DFT results

SOGGA11 run on orthorhombic B3 N2 P1 [Imm2], under biaxial strain of +1.2% in the (100) plane finished: calculated band-gap energy = 0.18 eV
r2SCAN0 run on ScCl3 [R-3] finished: calculated band-gap energy = 6.25 eV
DFT-PBEsol run on orthorhombic Cd1 S2 Se1 Zn2 [C222], under biaxial strain of +1.5% in the (001) plane (remark: without LO-TO splitting) finished: highest Γ-point phonon frequency = 304 cm⁻¹
DFT-PBEsol run on monoclinic Ge1 Mg2 O6 Si1 [C2/m] finished: εs = 17.0
PBEsol+DMFT run on RuCuBi2O6 [R3], at 4 GPa (remark: not the ground state) finished: maximum PM-phase persistent d-shell moment = 1.575 μ_B, largest unscreened (instantaneous) d-shell local moment = 1.969 μ_B
DFT-r2SCAN run on tetragonal B2 N1 P1 [I-42d] (remark: without LO-TO splitting) finished: highest Γ-point phonon frequency = 931 cm⁻¹
DFT-r2SCAN run on tetragonal Cu1 Mg4 Rh1 [P4/mmm] finished: mean density of states in a window of roughly ±0.2 eV centred on EF = 0.269 states/eV per atom, ħω_p (directional average) = 6.049 eV, ωp (basal plane) = 6.275 eV, Drude plasma frequency for light polarized along c = 5.569 eV, ρ0λ averaged over transport directions = 13.20 10⁻¹⁶ Ω m², ab-plane ρ × λ = 12.31 10⁻¹⁶ Ω m²
DFT-HSE06 run on tetragonal Co1 Ge3 La1 [I4mm] finished: atomic volume = 18.3 Å^3/atom [lab value: volume 18.67 Å³/atom (diffraction)]
DFT-PBEsol run on trigonal O9 Sr3 Ti2 Zr1 [P-3m1] finished: bulk elastic modulus = 176 GPa
DFT (LDA) run on monoclinic Nb1 O4 W1 [P2/m] (remark: doubtful: it includes the strain energy of another functional's geometry) finished: formation energy = -2.17 eV/atom
PET-OMAD-S (machine-learned potential) run on monoclinic C3 Ge1 Si3 Sn1 [Pm] finished: formation energy = 0.23 eV/atom
DFT-PBEsol run on cubic Al1 Sc1 Y1 Zn1 [F-43m] finished: electrical resistivity at 300 K = 30.6 micro-ohm cm
r2SCAN+rVV10 run on trigonal Au1 Ni1 Sn2 [P-3m1] finished: atomic volume = 19.3 Å^3/atom
DFT-PBEsol run on monoclinic O5 Sc2 Sr2 [C2/m], 5 GPa finished: calculated minimum direct band gap = 3.402 eV
DFT-r2SCAN run on cubic Ag1 Mg2 Ni1 [Fm-3m] finished: density = 5.635 g/cm³, average nearest-neighbor distance = 2.741 Å, a-axis lattice constant = 6.330 Å, mean Ni-site bond distance (CN = 8) = 2.741 Å
evGW0@r2SCAN run on trigonal Hg2 Pb1 Te4 Zn1 [P3m1] (remark: doubtful: the step to a band edge, which was taken from another method's bands, may not hold here) finished: calculated band-gap energy = 0.57 eV
DFT-HSE06 run on monoclinic Ga2 Li2 S1 Te3 [C2] finished: calculated minimum direct band gap = 2.741 eV, reciprocal of the direction-averaged inverse hole effective mass = 0.430 m₀
DFT (LDA) run on SrPd2In [P63/mmc] finished: mean density of states in a window of roughly ±0.2 eV centred on EF = 0.447 states/eV per atom
TASK run on orthorhombic K1 S1 Se1 Tl1 [I212121] finished: reciprocal of the direction-averaged inverse hole effective mass = 0.855 m₀
WC run on trigonal ordered Si0.5Ge0.5 [P-3m1], under biaxial strain of -1.5% in the (0001) plane finished: E(ε) − E(0) = 6.307 meV atom⁻¹, half-trace of the in-plane stress tensor (compression negative) = -3.205 GPa
DFT-r2SCAN run on cubic Rh1 Ta1 Ti1 V1 [F-43m] finished: electron-phonon coupling strength λ = 0.396, electronic mean free path ℓ at 300 K = 5.670 nm
SCAN+rVV10 run on tetragonal Cs4 Na4 Po3 Te1 [I4mm] (remark: doubtful: it includes the strain energy of another functional's geometry) finished: formation energy referenced to the P4/nmm phases of CsNaPo and CsNaTe = 0.688 meV atom⁻¹
MACE-MPA-0 (machine-learned potential) run on NiAg4Sn [C2/m] (remark: doubtful: it relaxed to a cell whose proportions differ from the given one's by over 8%) finished: atomic volume = 17.5 Å^3/atom
CHGNet 0.3.0+D3(BJ) (machine-learned potential) run on Ba2WO5 [Pnma], +1.2% uniaxial strain along [100] finished: E(ε) − E(0) = 0.579 meV atom⁻¹, tension-positive uniaxial stress = 0.948 GPa
DFT-r2SCAN run on orthorhombic Ga1 Ni2 Zr2 [Cmmm] finished: mean density of states in a window of roughly ±0.2 eV centred on EF = 0.731 states/eV per atom, ħω_p (directional average) = 4.649 eV, ρ0λ averaged over transport directions = 9.902 10⁻¹⁶ Ω m²
SevenNet-0 (machine-learned potential) run on tetragonal Ga2 La1 Zn1 [P4/mmm] finished: elastic stiffness c44 = 33.36 GPa, Voigt-Reuss-Hill Poisson ratio ν_VRH = 0.317, polycrystalline P-wave velocity = 3.783 km s⁻¹, transverse sound velocity vt of the polycrystalline aggregate = 1.960 km s⁻¹, Debye temperature (elastic) = 232.2 K
HSEsol run on Nb6IrSn [Pm-3] finished: calculated band-gap energy = 0.00 eV
rSCAN run on rhombohedral Ca1 Cu1 [R-3m] finished: atomic volume = 26.7 Å^3/atom
DFT-HSE06 run on cubic Cu2 Mg1 Y1 [Fm-3m], with the lattice vectors of MgScCu2 finished: calculated band-gap energy = 0.00 eV
DFT-HSE06 run on monoclinic Al2 Ga2 Se3 Te3 [Cm] finished: calculated band-gap energy = 1.57 eV
DFT-HSE06 run on NiAu2 [I4/mmm] finished: mean density of states in a window of roughly ±0.2 eV centred on EF = 0.353 states/eV per atom, avg. Fermi velocity vF = 7.650 10⁵ m/s
MACE-MPA-0 (machine-learned potential) run on orthorhombic Ba1 O3 Zn2 [Immm] finished: Voigt–Reuss–Hill shear modulus = 48.90 GPa, modulus of elasticity (Hill average) = 127.0 GPa, Voigt-Reuss-Hill Poisson ratio ν_VRH = 0.299, polycrystalline P-wave velocity = 5.213 km s⁻¹, transverse sound velocity vt of the polycrystalline aggregate = 2.791 km s⁻¹, Debye temperature (elastic) = 385.7 K